First-principles data

When orthorhombic CaIrO4 (space group Fdd2) is calculated with r2SCAN, the largest atomic moment is 0.89 μB, the magnetisation is 0.00 T and the lead of parallel spins over the best other order is -68.4 meV per magnetic atom.
When monoclinic Ba2BiNpO6 (space group C2/m) is calculated with r2SCAN, the calculated band gap is 1.16 eV.
Measurements on Cs3Mo2Cl9 (P63/mmc) find a volume of 29.07 Å³/atom (diffraction). We ran r2SCAN+rVV10 on rhombohedral Cs3Mo2Cl9 (space group R3m) and found that its volume is 28.4 Å³ per atom.
When Cs5Nb2Sn10 (space group Amm2) is calculated with r2SCAN, the volume is 38.8 Å³ per atom.
We ran r2SCAN on orthorhombic ordered W0.5Mo0.5CrRh3 (space group Amm2) and found that its density is 11.96 g/cm³, its cohesive energy is 5.51 eV/atom and its states at Fermi level is 0.692 per eV per atom.
We ran r2SCAN on orthorhombic NdMg3Pt3In2 (space group Amm2) and found that its volume is 20.5 Å³ per atom.
When orthorhombic CsNaZrF6 (space group Cmc21) is calculated with r2SCAN, the formation energy is -3.65 eV per atom.
We ran r2SCANh on trigonal MgB2C2 (space group P-3m1) and found that its volume is 7.3 Å³ per atom.